Q: What does MS-B86bl give for Al3Ir7 (C2/m, No. 12) (on the lattice of Pt7Al3)?
A: The density of states within about 0.2 eV of the Fermi level is 0.682 states/eV per atom.

In the lab, Sc2O3 (bixbyite, Ia-3) shows a band gap of 6.3 eV.
Task: estimate the HSE06 hybrid DFT result for Sc2O3 (C2/m, No. 12).
Answer: computed band gap 5.50 eV

Q: What does r2SCAN meta-GGA give for GaIn7Sb5As3 (P3m1, No. 156)?
A: The density is 5.542 g/cm³, the mean distance to the nearest neighbour is 2.713 Å, the lattice constant a is 4.474 Å, the lattice constant c is 29.51 Å and the mean distance from the Sb site to its 4 nearest neighbours is 2.792 Å.

Q: What does BEEF-vdW give for A15 AuNb3 (-3.6% biaxial strain in the (001) plane, other dimensions held)?
A: The density of states within about 0.2 eV of the Fermi level is 1.367 states/eV per atom, the energy relative to the unstrained cell is 71.99 meV/atom and the mean in-plane stress, positive in tension is -19.03 GPa.

Q: What does GW (G0W0@HSE06) give for InCdLiTe2Se (P1, No. 1) (P1 order with 56% unlike pairs)?
A: The computed band gap is 2.09 eV.

Q: What does PBEsol+DMFT give for Co2RbSe2 (I4/mmm, No. 139) (on the lattice of CsCo2Se2)?
A: The computed band gap is 0.00 eV.

Q: What does r2SCAN meta-GGA give for K2Ag3Br5 (C2/m) (remark: doubtful)?
A: The hole mass (harmonic mean over directions) is 1.818 m_e.

Task: estimate the rev-vdW-DF2 result for SnTa2ZrSe8 (P2/m, No. 10) (-1% uniaxial strain along [010]).
Answer: energy relative to the unstrained cell 0.679 meV/atom and uniaxial stress, positive in tension -0.949 GPa

Q: What does DFT (PBEsol) give for Pt4GeS5 (R-3m, No. 166)?
A: The computed band gap is 0.00 eV.

Q: What does HSE06 hybrid DFT give for Y2S2Se (Immm, No. 71)?
A: The volume is 27.5 Å³/atom.

Task: estimate the DFT (PBEsol) result for SnGe2SiS8 (P-4) (on the lattice of SnGe2SiSe8).
Answer: median energy of the optical transitions 5.211 eV

Task: estimate the DFT (PBEsol) result for MgTcF6 (R-3) (at 5 GPa).
Answer: computed band gap 0.00 eV

Task: estimate the r2SCAN meta-GGA result for Ge3Si2C (P3m1, No. 156).
Answer: formation energy 0.39 eV/atom

Q: What does GW (G0W0@HSE06) give for TiSnPb2O6 (P4/mmm, No. 123)?
A: The computed smallest direct gap is 3.743 eV and the median energy of the optical transitions is 7.989 eV.

Experimentally, C12H6Se6 (C2/c) has a = 24.64, b = 11.077, c = 5.64 Å (single crystal, 295.02 K, single-crystal X-ray diffraction, on the paper's own axes).
Q: What does r2SCAN+D3(BJ) give for C12H6Se6 (C2/c, No. 15) (at 8 GPa)?
A: The lattice constant a is 21.39 Å, the lattice constant b is 9.035 Å, the lattice constant c is 5.664 Å, the density is 3.785 g/cm³, the mean distance to the nearest neighbour is 1.350 Å and the shortest distance from Se to its first shell of neighbours is 1.837 Å.

Q: What does r2SCAN+rVV10 give for VBaAsO6 (P312, No. 149) (remark: doubtful: it includes the strain energy of another functional's geometry)?
A: The formation energy is -2.41 eV/atom.

Q: What does DFT (PBEsol) give for V8Pt (I4/mmm)?
A: The density of states within about 0.2 eV of the Fermi level is 1.011 states/eV per atom, the shear modulus (Hill average) is 73.66 GPa, the Young's modulus (Hill average) is 198.4 GPa, the elastic constant C11 is 345.4 GPa, the elastic constant C12 is 153.0 GPa and the elastic constant C13 is 161.8 GPa.

Task: estimate the B1WC result for In2Sc2Al3N7 (I4/mmm, No. 139).
Answer: computed smallest direct gap 1.874 eV

Q: What does DFT (PBEsol) give for Pb3SiO (Pm-3m, No. 221)?
A: The bulk modulus is 64 GPa.

Q: What does r2SCAN meta-GGA give for HgPbTe2 (C2/m, No. 12) (-2.4% biaxial strain in the (010) plane)?
A: The density of states within about 0.4 eV of the Fermi level is 0.299 states/eV per atom, the energy relative to the unstrained cell is 6.437 meV/atom and the mean in-plane stress, positive in tension is -1.339 GPa.

Task: estimate the HSE06 hybrid DFT result for Al2InScCu4S4Se4 (C2, No. 5) (-1% biaxial strain in the (100) plane).
Answer: computed band gap 2.09 eV

Task: estimate the DFT (PBEsol) result for Mg6STe5 (P3m1, No. 156).
Answer: electron effective mass 0.24 m_e

Task: estimate the r2SCAN meta-GGA result for Cu4Sc3 (I4/mmm, No. 139).
Answer: lattice constant a 3.292 Å, lattice constant c 21.02 Å, density 5.673 g/cm³ and mean distance to the nearest neighbour 2.670 Å

Q: What does HSEsol give for Ba2AgCd4Al3 (P-4m2)?
A: The computed band gap is 0.00 eV.

Task: estimate the MN15-L result for Ag4CdHgBr8 (Amm2).
Answer: median energy of the optical transitions 7.344 eV

Task: estimate the r2SCAN meta-GGA result for rhombohedral PbCsF3.
Answer: electron effective mass 0.90 m_e

Q: What does PET-OMAD-S (machine-learned potential) give for InSr (Pm-3m, No. 221)?
A: The bulk modulus is 31 GPa.

Task: estimate the r2SCAN meta-GGA result for ordered Cr3Sn0.5Si0.5 (R-3, No. 148).
Answer: density of states within about 0.4 eV of the Fermi level 0.794 states/eV per atom

Q: What does TPSS give for BaNiF6 (R-3m)?
A: The computed band gap is 1.73 eV.

Q: What does DFT (PBEsol) give for Sn2Au2CuAg (Immm, No. 71) (+1% uniaxial strain along [100])?
A: The density of states within about 0.2 eV of the Fermi level is 0.328 states/eV per atom, the energy relative to the unstrained cell is 0.283 meV/atom and the uniaxial stress, positive in tension is 0.609 GPa.

Task: estimate the DFT (PBEsol) result for GeSb2S4 (I-4m2, No. 119).
Answer: volume 22.4 Å³/atom

Q: What does HSE06 hybrid DFT give for AgNiSrSi (R3m, No. 160)?
A: The computed band gap is 0.00 eV.